First-principles data

| Compound | measured | Method | Volume [Å³/atom] |
|---|---|---|---|
| rhombohedral Cu9S5 | volume 15.33 Å³/atom (diffraction) | DFT (r2SCAN) | 14.7 |